HSE06@PBE gives HfO4Sn (#65) a calculated width of the largest electronic gap close to EF of 4.179 eV and a calculated energy gap between occupied and unoccupied states of 4.179 eV.

DFT-PBEsol gives a V_{Mg}[0] center in Ag2MgS4Si (#82) (supercell of 32 atoms) a calculated width of the largest electronic gap close to EF of 1.799 eV and a calculated energy gap between occupied and unoccupied states of 0.000 eV.

PBE0 predicts that cubic perovskite RbMgF3 (Pm-3m) has a calculated width of the largest electronic gap close to EF of 10.36 eV and a calculated energy gap between occupied and unoccupied states of 10.36 eV.

HSE06@PBE predicts that GeO6Si2 (#5) has a calculated width of the largest electronic gap close to EF of 6.492 eV and a calculated energy gap between occupied and unoccupied states of 6.492 eV.

hybrid DFT (HSE06) predicts that an Ag_{Si} center (site 1 of 2) in GeO8Si3 (#65) (1 in every 6 substituted) has a calculated width of the largest electronic gap close to EF of 2.911 eV and a calculated energy gap between occupied and unoccupied states of 0.000 eV.

DFT (LDA) predicts that InAl2As3 (P3m1) has a calculated width of the largest electronic gap close to EF of 0.857 eV and a calculated energy gap between occupied and unoccupied states of 0.857 eV.

DFT (r2SCAN) predicts that a V_{Te}[0] center (next to 3 Cd and 1 Zn) in CdTe2Zn (#160) (supercell of 28 atoms) has a calculated width of the largest electronic gap close to EF of 1.723 eV and a calculated energy gap between occupied and unoccupied states of 1.723 eV.

hybrid DFT (HSE06) predicts that a neutral H interstitial in HfZr2TiO8 (Pm) (24-atom cell) has a calculated width of the largest electronic gap close to EF of 3.367 eV, a calculated energy gap between occupied and unoccupied states of 1.065 eV, a net magnetic moment of the simulation cell (spin only) of 1 Bohr magnetons and a largest on-site spin moment of 0.839 Bohr magnetons.

hybrid DFT (HSE06) gives F substituting for O (next to 1 Sc and 2 Ta) in ScTaO4 (I-4m2) (25% F) (remark: doubtful: the moment doesn't fit the electron count, so bands are partly filled on this k-mesh) a calculated width of the largest electronic gap close to EF of 3.221 eV, a calculated energy gap between occupied and unoccupied states of 0.000 eV, a net magnetic moment of the simulation cell (spin only) of 0.625 Bohr magnetons and a largest on-site spin moment of 0.482 Bohr magnetons.

DFT (r2SCAN) predicts that a V_{Cd}[0] center in CdMgS4Zn2 (#156) (+1.5% biaxial strain in the (0001) plane, 32-atom supercell) (remark: doubtful: the moment doesn't fit the electron count, so bands are partly filled on this k-mesh) has a calculated width of the largest electronic gap close to EF of 2.154 eV and a calculated energy gap between occupied and unoccupied states of 0.000 eV.

DFT-PBEsol predicts that In2S2Se (#9) has a calculated width of the largest electronic gap close to EF of 1.390 eV and a calculated energy gap between occupied and unoccupied states of 1.390 eV.

hybrid DFT (HSE06) predicts that a Bi_{Se} center in Cd2MgSeTe2 (#156) (1 in every 4 substituted) (remark: doubtful) has a calculated width of the largest electronic gap close to EF of 0.540 eV.

LAK predicts that a neutral As-on-S antisite (next to 1 P) in Na6AsPS8 (P-4) (32-atom cell) (remark: doubtful) has a calculated width of the largest electronic gap close to EF of 0.888 eV.

DFT-PBE predicts that an In_{Zn} center in CdMgTe3Zn (#156) (1 in every 4 substituted) (remark: doubtful: the moment doesn't fit the electron count, so bands are partly filled on this k-mesh) has a calculated width of the largest electronic gap close to EF of 0.515 eV and a calculated energy gap between occupied and unoccupied states of 0.000 eV.

DFT (r2SCAN) gives a V_{Al}[0] center (site 2 of 2) in Al2GaN4Sc (#6) (supercell of 32 atoms) a calculated width of the largest electronic gap close to EF of 2.370 eV and a calculated energy gap between occupied and unoccupied states of 0.794 eV.

HSE06@PBE predicts that a Hf_{i}[0] center in Hf2Pt2S7Se (#1) (supercell of 24 atoms) has a calculated width of the largest electronic gap close to EF of 0.770 eV and a calculated energy gap between occupied and unoccupied states of 0.770 eV.

PBEsol+D3(BJ) gives a Ge_{Al} center (6-fold site) in Al2Ga2O8Si (#8) (1 in every 4 substituted) a calculated width of the largest electronic gap close to EF of 2.091 eV and a calculated energy gap between occupied and unoccupied states of 0.000 eV.

HSE06@PBE predicts that N2O3Zr3 (#36) has a calculated width of the largest electronic gap close to EF of 4.244 eV and a calculated energy gap between occupied and unoccupied states of 4.244 eV.

r2SCAN0 gives a Ge_{Si}[0] center (site 4 of 4) in Ge3Si7 (#44) (supercell of 30 atoms) a calculated width of the largest electronic gap close to EF of 1.943 eV and a calculated energy gap between occupied and unoccupied states of 1.943 eV. Experimentally, Si0.7Ge0.3 (alloy, amorphous) has an optical gap of 1.55 eV (film, hydrogenated (a-Si1-xGex:H), glow discharge).

DFT-PBE predicts that a V_{Mg}[0] center in CdF4Mg (#123) (supercell of 24 atoms) has a calculated width of the largest electronic gap close to EF of 4.095 eV and a calculated energy gap between occupied and unoccupied states of 0.000 eV.

PBE0 gives potassium iron disulfide (#15) a calculated width of the largest electronic gap close to EF of 3.367 eV, a calculated energy gap between occupied and unoccupied states of 3.367 eV and a largest on-site spin moment of 3.539 Bohr magnetons. In the lab, it shows a band gap of 0.35 eV and an ordered moment of 2.43 μB (powder, for Fe, neutron diffraction).

HSE06+D3(BJ) gives a Se_{Te} center in Cd3Te4Zn (#215) (1 in every 16 substituted) a calculated width of the largest electronic gap close to EF of 1.537 eV and a calculated energy gap between occupied and unoccupied states of 1.537 eV.

PBE+D3(BJ) gives SSeSn (#156) a calculated width of the largest electronic gap close to EF of 0.584 eV and a calculated energy gap between occupied and unoccupied states of 0.584 eV. Measurements on SSeSn (alloy, P-3m1) find a band gap of 1.59 eV (nanostructure, diffuse reflectance).

hybrid DFT (HSE06) predicts that beta-trisilicon tetranitride (#176) has a calculated width of the largest electronic gap close to EF of 5.784 eV and a calculated energy gap between occupied and unoccupied states of 5.784 eV. When Si3N4 (c (cubic), Fd-3m) is measured, the band gap is 4.8 eV.